Sb4S3Te3 (C2/m), -2.4% uniaxial strain along [001] / SevenNet-0+D3(BJ) (machine-learned potential) / volume 28.0 A^3/atom
cubic GaN / PET-OMAD-S (machine-learned potential) / energy relative to wurtzite 4.09 meV per atom
TiAl (P-6m2, no. 187) / PW91 / density of states N(E) averaged over approximately E_F ± 0.2 eV 1.219 states/eV per atom / Fermi-surface average of v_F 2.965 10⁵ m/s
hcp Pd (P63/mmc, no. 194) / MEAM (force field) / volume 14.7 A^3/atom; vs measured: Pd (Fm-3m): volume 14.75 Å³/atom (diffraction)
PbSn2Se3 (P-3m1, no. 164), uniaxially strained by -3% along [0001] / SevenNet-l3i5 (machine-learned potential) / strain energy 2.644 meV per atom / uniaxial tensile stress (negative in compression) -0.960 GPa
TaMoNbWN4 (Pmm2, no. 25) / r²SCAN / volume 10.5 A^3/atom
Sr3Zr2TiO9 (Cmmm, no. 65) / r²SCAN+rVV10 / hole effective mass m_h* harmonically averaged over directions 1.422 m_e
TaNb3As2Bi2 (Pmm2) / LDA / volume 19.6 A^3/atom
WMo3Se8 (Imm2), +1.6% biaxial strain in the (010) plane, other dimensions held / PBE+D3(BJ) / calculated smallest valence-to-conduction band gap at the same k-point 1.255 eV
GaAlN2 (P3m1, no. 156), (0001) biaxial strain, ε = +1% / PBE / electron band mass 0.26 m_e
Ba3ZrRuSnO9 (Amm2, no. 38) / TPSS (remark: doubtful: it includes the strain energy of another functional's geometry) / formation energy per atom -2.49 eV per atom
Sn5Ge3 (P-43m, no. 215), (001) biaxial strain, ε = +2.4% / PBEsol / volume 30.8 A^3/atom
PbSi3C2Ge2 (P3m1) / LDA / density of states N(E) averaged over approximately E_F ± 0.2 eV 0.144 states/eV per atom
Li2AgSbO4 (P-6m2, no. 187) / PET-MAD-S 1.6 (machine-learned potential) / minimum optical phonon frequency ω_min at the Γ point (imaginary modes negative) 19.76 1/cm
Pb2ZrHfO6 (Pmm2, no. 25) / MACE-MPA-0+D3(BJ) (machine-learned potential) / formation energy per atom -2.71 eV per atom
Zn2SSe (R3m) / PBE+D3 / relative energy E_rel (reference: P3m1 structure) -4.29 meV per atom
TiVSi4 (F222, no. 22), (100) biaxial strain, ε = -1% / r²SCAN / density of states N(E) averaged over approximately E_F ± 0.2 eV 0.292 states/eV per atom / strain energy 3.612 meV per atom / average in-plane stress (tensile positive) -4.413 GPa
Hf6NiSb2 (P-62m), +1% biaxial strain in the (0001) plane / rev-vdW-DF2 / density of states N(E) averaged over approximately E_F ± 0.2 eV 0.559 states/eV per atom
Au4MnO4 (I-42m), -1.5% uniaxial strain along [001] / MACE-MPA-0 (machine-learned potential) / volume 15.5 A^3/atom
Al6NP5 (C222, no. 21) / PBE / formation energy per atom -0.65 eV per atom
La2WO6 (P212121), +2% uniaxial strain along [010] / PBE0@PBE / calculated band gap E_g 5.90 eV
B-Nb2O5 / GLLB-SC / calculated smallest valence-to-conduction band gap at the same k-point 5.077 eV; vs measured: Nb2O5 (orthorhombic T-phase, Pbam): band gap 3.42 eV (powder, UV-vis spectroscopy)
WN (P63/mmc, no. 194) / PET-OMat-S (machine-learned potential) / G_VRH 129.1 GPa / Young's modulus (Voigt–Reuss–Hill average) 348.1 GPa / elastic stiffness c11 557.9 GPa / elastic stiffness c12 302.6 GPa / elastic stiffness c13 316.0 GPa / elastic stiffness c33 468.1 GPa; vs measured: WN (phase not stated): Young's modulus 390 GPa (single crystal)
TaNbC2 (R-3m, no. 166), (0001) biaxial strain, ε = +3.6% / PBE / density of states N(E) averaged over approximately E_F ± 0.2 eV 0.371 states/eV per atom / Fermi-surface average of v_F 7.022 10⁵ m/s / strain energy 50.51 meV per atom / average in-plane stress (tensile positive) 19.10 GPa
Li8GeO6 (R-3, no. 148), (0001) biaxial strain, ε_∥ = +1.6%, ε_⊥ = 0 / PET-OMat-S+D3(BJ) (machine-learned potential) / strain energy 3.345 meV per atom / average in-plane stress (tensile positive) 4.064 GPa
LiAuO (Fddd, no. 70), at 10 GPa / r²SCAN / calculated band gap E_g 0.26 eV
BNbO4 (I41/amd, no. 141) / HSE06@PBE / calculated band gap E_g 4.86 eV
ZrTi3Si4 (Pm) / PBE / shortest Si–neighbor distance in the first coordination shell 2.415 Å / longest Si–X distance (X = first-shell neighbor) 2.873 Å
W2GeSiO8 (C2/m) / SevenNet-0 (machine-learned potential) / G_VRH 76.65 GPa / Young's modulus (Voigt–Reuss–Hill average) 206.1 GPa / polycrystalline Poisson's ratio ν (Hill average) 0.344 / longitudinal wave velocity of the polycrystalline aggregate 6.407 km s⁻¹ / v_t (polycrystal) 3.122 km s⁻¹ / Debye temperature (elastic) 476.9 K
W2MoV3Si3 (I4mm, no. 107) / PET-MAD-S 1.6 (machine-learned potential) / G_VRH 100.1 GPa / Young's modulus (Voigt–Reuss–Hill average) 257.2 GPa / elastic stiffness c11 328.0 GPa / elastic stiffness c12 116.6 GPa / elastic stiffness c13 136.1 GPa / elastic stiffness c33 367.9 GPa
MoTl6 (Fm-3m, no. 225) / PBE / density of states N(E) averaged over approximately E_F ± 0.2 eV 0.981 states/eV per atom
w-BN, (0001) biaxial strain, ε = -1.2% / revPBE+D3 / volume 5.8 A^3/atom; vs measured: unstrained BN (F-43m): volume 5.91 Å³/atom (diffraction)